DFT results

compound; space group; system; functional; remark; result; experimental value
Sr2CuO2Cl2; I4/mmm; -; MACE-MPA-0 (machine-learned potential); -; volume 18.4 Å³/atom; volume = 17.63 Å³/atom (diffraction)
Re7Fe intermetallic; Fm-3m; on the lattice of Mn7Fe; HSE; -; "density of states within about 0.2 eV of the Fermi level 0.436 states/eV per atom; largest spin moment on one atom 0.001 μB"; -
ordered PbZnS1.5Te0.5; Amm2; at 2 GPa; GGA-PBEsol; doubtful: the gap is so narrow that the bands may be crossed or inverted; calculated band gap 0.05 eV; -
CeAu2P2 (cerium gold phosphide); I4/mmm; -; GGA-PBEsol; doubtful; density of states within about 0.2 eV of the Fermi level 1.220 states/eV per atom; -
krypton; Im-3m; -; GLLB-SC; -; calculated band gap 12.98 eV; Kr (Fm-3m): band gap = 11.6 eV (exciton series limit in absorption and reflection)
Tl2YBiS4 (thallium yttrium bismuth sulfide); P2/m; -; HSE; -; calculated band gap 1.41 eV; -
Ru3Co2 intermetallic; I4/mmm; -1.2% uniaxial strain along [001]; DFT-LDA; -; "density of states within about 0.2 eV of the Fermi level 1.284 states/eV per atom; spin polarisation near the Fermi level -8.95 %; largest spin moment on one atom 0.988 μB; magnetocrystalline anisotropy (positive for an easy axis) -0.037 meV/atom; magnetocrystalline anisotropy per volume (positive for an easy axis) -0.505 MJ/m³; orbital moment of the most magnetic element 0.041 μB"; -
Pb2OPo; P4/nmm; -; BEEF-vdW; -; formation energy -0.64 eV/atom; -
VFe2Ge (vanadium iron germanide); I4/mmm; -; PET-OMat-S (machine-learned potential); -; "elastic constant C44 92.97 GPa; Poisson's ratio (Hill average) 0.336; longitudinal speed of sound in a polycrystal 6.419 km/s; transverse speed of sound in a polycrystal 3.193 km/s; elastic Debye temperature 469.8 K"; -
C5H5BO4; P21/c; +2.4% biaxial strain in the (001) plane, other dimensions held; r2SCAN+D3(BJ); -; "mean distance to the nearest neighbour 1.142 Å; shortest distance from B to its first shell of neighbours 1.355 Å; longest distance from B to its first shell of neighbours 1.363 Å"; -
Hf2TiSiO8; P2/m; at 6 GPa; MS-B86bl; -; calculated smallest direct gap 2.581 eV; -
vacancy-ordered double perovskite cesium hexachlorotellurate(IV); -; -; r²SCAN; -; bulk modulus 12 GPa; -